rhombohedral RbCd4As3 [R-3m, No. 166], (0001)-plane biaxial strain: +2% | DFT-LDA | V/N: 25.9 Å³ per atom [expt.: unstrained RbCd4As3 (R-3m): volume = 26.70 Å³/atom (200 K, diffraction)]
rhombohedral Sn2STe [R-3m, No. 166] | GGA-PBEsol | V/N: 27.1 Å³ per atom
tetragonal Ti2ZrSnO8 [I-4, No. 82], [001] axis strained uniaxially by +2.4% | PET-OMAD-S+D3(BJ) (machine-learned potential) | V/N: 10.6 Å³ per atom
trigonal SnPtSe4 [P-3m1, No. 164], (0001)-plane biaxial strain: +1.5% | vdW-DF-cx | V/N: 23.5 Å³ per atom
monoclinic VNb2TaO8 [P2/m, No. 10], [100] axis strained uniaxially by -2% | MACE-MPA-0 (machine-learned potential) | V/N: 12.1 Å³ per atom
2H-ScCuO2 [P6_3/mmc, No. 194], (10-10)-plane biaxial strain: -2.4% | GGA-PBEsol | V/N: 12.2 Å³ per atom [expt.: unstrained ScCuO2 (P63/mmc): volume = 12.78 Å³/atom (200 K, diffraction)]
rhombohedral InAlO3 [R32, No. 155], (11-20)-plane biaxial strain: -1.5% | MACE-MPA-0 (machine-learned potential) | V/N: 10.7 Å³ per atom
LaYTa2O8 [P2] | SevenNet-l3i5 (machine-learned potential) | V/N: 13.4 Å³ per atom